SevenNet-l3i5 (machine-learned potential) gives hexagonal Fe4MnTa (P-6m2) an average volume per atom of 12.4 Å3/atom.

GGA-PBEsol predicts that rhombohedral bismuth sesquioxide (R-3c) has an average volume per atom of 16.0 Å3/atom. As measured, Bi2O3 (P-421c) has a volume of 16.91 Å³/atom (diffraction).

PET-MAD-S 1.6 (machine-learned potential) gives tetragonal Sb2S2Te (I4/mmm) an average volume per atom of 25.6 Å3/atom.

CHGNet 0.3.0 (machine-learned potential) gives trigonal CuCoBa2O6 (P-3m1) ([0001] axis strained uniaxially by -4.5%) an average volume per atom of 13.7 Å3/atom.